compound; space group; case; functional; remark; result; expt.
cubic disodium tungstate; -; -; PBE; -; "ρ 4.952 g/cc; mean distance to the closest neighbouring atom 1.978 Å; unit-cell parameter a 9.237 Å; mean separation ⟨d⟩ between tungsten and its 4 closest neighbors 1.796 Å"; a = 9.122 Å (cubic spinel, ceramic, 300 K, powder XRD)
ordered HgS0.5Se0.5; P3m1; -; PBE; doubtful; ΔHf -0.21 eV atom⁻¹; -
KCd13; Fm-3c; -; PBEsol; doubtful: the k-mesh, or the interpolation on it, may be too coarse; D(E) averaged from about 0.4 eV below to about 0.4 eV above EF 0.229 states/eV per atom; -
Ge1 In2 O7 Si1; Cm; -; PBEsol+D3(BJ); -; electron effective mass 0.29 m0; -
Cd2 S3 Te2 Zn3; R3m; -; PET-OMat-S (machine-learned potential); -; "polycrystalline shear modulus in the Voigt-Reuss-Hill approximation 19.52 GPa; E_VRH 51.54 GPa; single-crystal elastic constant C11 69.64 GPa; single-crystal elastic constant C12 34.74 GPa; single-crystal elastic constant C13 32.18 GPa; single-crystal elastic constant C33 95.72 GPa"; -
CdZnSe2; P3m1; (11-20) surface, 6.2 Å film; HSE06@PBE; -; computed Eg^dir 2.834 eV; bulk CdZnSe2 (alloy, F-43m): band gap = 2.1 eV (experimental value quoted from Adachi's 2009 compilation)
silicon dioxide (110); I-4; d_slab = 6.3 Å; PBE0@PBE; -; EA 3.85 eV; SiO2 (amorphous): electron affinity = 0.9 eV (300 K, approximate)
ordered AlP0.5Sb0.5 (11-20); P3m1; d_slab = 8.2 Å; HSE06@PBE; -; EA 3.59 eV; -
ordered Mg0.2Zn0.8O (100); I-4; d_slab = 10.8 Å; rigid-ion Morse (force field); -; surface energy 1.99 J/m2; -
α-silver difluoride; Pbca; two-dimensional (2D) nanosheet, N = 2 layers; r2SCAN+D3(BJ); doubtful; D(E) averaged from about 0.2 eV below to about 0.2 eV above EF 0.591 states/eV per atom; -
WMo3N4; P-3m1; -; PBE; doubtful: the average over energy may be far from the value at the Fermi level itself, and can even change the other way; D(E) averaged from about 0.4 eV below to about 0.4 eV above EF 0.415 states/eV per atom; -
Cu1 Zn1; R-3m; -; MACE-MPA-0 (machine-learned potential); -; cell volume per atom 13.1 Å^3/atom; Cu1 Zn1 (Pm-3m): volume = 12.77 Å³/atom (diffraction)
ordered TiSi0.5Ge0.5; P-6m2; -; PET-OMat-S (machine-learned potential); -; single-crystal elastic constant C44 100.4 GPa; -
Se1 Te1; C2; -; PET-OMAD-S+D3(BJ) (machine-learned potential); -; cell volume per atom 26.0 Å^3/atom; -
ordered Mg0.5Zn0.5Se (10-10); P6_3mc; d_slab = 10.8 Å; LDA; doubtful: it includes the strain energy of another functional's geometry; surface energy 0.54 J/m2; -
Li3 Pb1; Fm-3m; In replacing Pb, 1-in-8 replacement; PBE; -; D(E) averaged from about 0.4 eV below to about 0.4 eV above EF 0.319 states/eV per atom; -